LC-ωPBE gives K1 O8 S2 V1 [R-3, #148] a calculated gap between filled and empty levels of 9.333 eV and a largest spin moment on one atom of 1.680 μB.

DFT-r2SCAN gives a substitutional Sn impurity at the Sb site in Ba2 Sb2 Sr1 [P-3m1, #164] (substituted fraction x = 1/12) a calculated widest gap near the Fermi level of 0.364 eV and a calculated gap between filled and empty levels of 0.000 eV.

DFT-PBEsol predicts that MnCoGe [Cmcm] has a density of states within about 0.4 eV of the Fermi level of 0.778 states/eV per atom, a spin polarisation near the Fermi level of -11.18 % and a largest spin moment on one atom of 2.477 μB. In the lab, MnCoGe (hexagonal Ni2In-type, P63/mmc) shows an ordered moment of 2.4 μB (for Mn, NMR).

DFT-HSE06 gives Sn4 Ti7 (10-11) [R-3m, #166] (9.5 Å thick) a calculated band gap of 0.00 eV.

PBEsol+DMFT gives Al8 Mo2 W1 [C2/m, #12] a largest lasting moment of a d shell in the paramagnet of 0.037 μB, a largest instantaneous moment of a d shell of 1.687 μB and a mass enhancement of the quasiparticles of 1.055.

PBEsol+DMFT predicts that KTiS2 [R3m] has a largest lasting moment of a d shell in the paramagnet of 0.447 μB, a largest instantaneous moment of a d shell of 1.539 μB and a mass enhancement of the quasiparticles of 1.496.

DFT-r2SCAN predicts that Cd1 Mg1 S2 Se1 Zn1 [Cc, #9] has a hole mass (harmonic mean over directions) of 0.520 m_e, a median energy of the optical transitions of 6.532 eV and an energy of mixing from Mg2CdS2Se and Zn2CdS2Se in the Cmc21 structure of 3.821 meV/atom.

DFT-PBEsol predicts that Co1 La1 O3 [Pnma, #62] has a density of states within about 0.4 eV of the Fermi level of 0.829 states/eV per atom.

DFT-r2SCAN predicts that CsRb7As2I2 [Pm] has a density of 2.953 g/cm³, a mean distance to the nearest neighbour of 3.499 Å, a lattice constant a of 10.40 Å, a lattice constant b of 6.137 Å, a lattice constant c of 10.63 Å and a β of the conventional cell of 109.9 °.

r²SCAN+SOC predicts that CaRuRhC2 [I-4m2] has an energy of formation of 0.02 eV/atom.

DFT-r2SCAN predicts that Ba3SrSi6 [Amm2] has an energy of formation of -0.46 eV/atom.

DFT-r2SCAN gives a substitutional S impurity at the As site (8-fold site) in As3 Cs1 Mg4 [P4/mmm, #123] (substituted fraction x = 1/12) a calculated widest gap near the Fermi level of 1.521 eV and a calculated gap between filled and empty levels of 0.000 eV.